Calculated properties

* SnSTe, sheet, on the lattice of MoSTe: DFT (PBEsol) average nearest-neighbor distance 2.791 Å, thickness excluding van der Waals radii 4.706 Å, ⟨d_NN⟩ (Sn site, 6-fold coordination) 2.922 Å
* InGa2AlO6 (R3): MACE-MPA-0 (machine-learned potential) atomic volume 10.3 A^3/atom
* Cu2Sc3GaO8 (R-3m), +3% biaxial strain in the (11-20) plane: DFT (r2SCAN) total magnetic moment per atom 0.14 μB/atom
* In3GaAs4 (P-43m): DFT (PBE) cell parameter a 6.082 Å, ρ 5.270 g/cm3, average nearest-neighbor distance 2.581 Å
* TiCu (P6_3/mmc): rVV10 (remark: without LO-TO splitting) maximum zone-center phonon frequency (no LO-TO splitting) 295 1/cm
* LiGaO2 (Pna21), +1% biaxial strain in the (010) plane, other dimensions held: mBJ hole effective mass (harmonic mean over directions) 1.633 m₀
* GaAlN2 (R3m): PBE+D3(BJ) theoretical bandgap 2.62 eV
* face-centered cubic titanium: EAM (force field) atomic volume 17.9 A^3/atom; vs experiment: Ti (P63/mmc): volume 17.66 Å³/atom (diffraction)
* Sc4AlN5 (R-3m), -1.5% uniaxial strain along [11-20], other dimensions held: DFT (PBE) ΔE vs. the undeformed cell 3.416 meV/atom, σ (uniaxial, tension positive) -6.490 GPa
* CsCl-type ZrZn: DFT (LDA) density of states N(E) averaged over approximately E_F ± 0.2 eV 0.286 states/eV per atom, mean Fermi velocity ⟨v_F⟩ 3.374 10⁵ m/s
* Pb2CGe (R3m): PET-OMat-S (machine-learned potential) polycrystalline shear modulus in the Voigt-Reuss-Hill approximation 16.14 GPa, Young's modulus E in the Hill approximation 43.27 GPa, elastic constant C11 63.23 GPa, elastic constant C12 32.79 GPa, elastic constant C13 36.20 GPa, elastic constant C33 72.03 GPa
* CrP (chromium phosphide) (P6_3/mmc): DFT (PBEsol) (remark: doubtful) mean Fermi velocity ⟨v_F⟩ 3.528 10⁵ m/s
* Mn2GaAlSn2 (P4mm), no spin: DFT (PBE) cell parameter a 4.190 Å, cell parameter along the c axis 5.916 Å, ρ 7.099 g/cm3, average nearest-neighbor distance 2.586 Å
* GeSb2STe3, sheet, -3% uniaxial strain in its plane, at right angles to a shortest lattice vector: HSE03 (remark: doubtful) IP 5.08 eV
* SrPbHf2O6 (P42/mcm): DFT (PBEsol) atomic volume 13.5 A^3/atom
* MgCdHgTe3 (P3m1): r2SCAN+rVV10 polycrystalline shear modulus in the Voigt-Reuss-Hill approximation 13.42 GPa, Young's modulus E in the Hill approximation 36.31 GPa, elastic constant C11 64.15 GPa, elastic constant C12 33.00 GPa, elastic constant C13 28.05 GPa
* ZrSiS (zirconium silicon sulfide) (P4/nmm), -2.4% biaxial strain in the (001) plane: MACE-MPA-0+D3(BJ) (machine-learned potential) lowest Γ-point phonon frequency excluding acoustic modes (imaginary reported as negative) 150.9 1/cm
* Sb2Te3, sheet, -1.5% biaxial strain in its plane: PBE+D3(BJ) ΔE vs. the undeformed cell 3.694 meV/atom, average in-plane stress (tensile positive) -1.285 N/m
* delafossite silver aluminate (R-3m), -3.6% uniaxial strain along [0001]: DFT (PBE) ΔE vs. the undeformed cell 21.25 meV/atom, σ (uniaxial, tension positive) -16.93 GPa
* KGaSnO4 (P6_3): DFT (LDA) theoretical bandgap 2.17 eV
* orthorhombic zinc silicon nitride (Pna2_1): DFT (PBE) atomic volume 10.6 A^3/atom
* LuSbBi (C2): DFT (PBEsol) density of states N(E) averaged over approximately E_F ± 0.4 eV 0.381 states/eV per atom
* CuInCl4 (P2/m): r2SCAN+D4 atomic volume 23.0 A^3/atom
* ScAlN2 (Cm): DFT (PBEsol) electron band mass 0.96 m₀
* In4C2Ge (R3m), at 3 GPa: DFT (PBE) cell parameter a 3.540 Å, cell parameter along the c axis 38.82 Å, ρ 6.572 g/cm3, average nearest-neighbor distance 2.416 Å, mean first-shell distance at the In site 2.353 Å
* GeCSi2O8 (P3), at 5 GPa: DFT (r2SCAN) hole effective mass (harmonic mean over directions) 1.893 m₀
* Ti2CN (P4/mmm), at 4 GPa: DFT (PBEsol) (remark: without LO-TO splitting) maximum zone-center phonon frequency (no LO-TO splitting) 621 1/cm
* ZrPb2O6 (C222): MACE-MPA-0 (machine-learned potential) lowest Γ-point phonon frequency excluding acoustic modes (imaginary reported as negative) -58.00 1/cm
* BaCaZr2O6 (P4/mmm), on the lattice of SrCaZr2O6: DFT (r2SCAN) average nearest-neighbor distance 2.221 Å, ⟨d_NN⟩ (Ba site, 12-fold coordination) 2.964 Å
* calcite-type sodium nitrate, -0.5% uniaxial strain along [11-20]: DFT (PBEsol) (remark: doubtful) hole effective mass (harmonic mean over directions) 6.693 m₀
* HfTiF8 (P2): DFT (PBE) (remark: doubtful) hole effective mass (harmonic mean over directions) 6.043 m₀
* Ag2Ga2Se3Te (P3m1): DFT (LDA) enthalpy of formation 0.03 eV atom⁻¹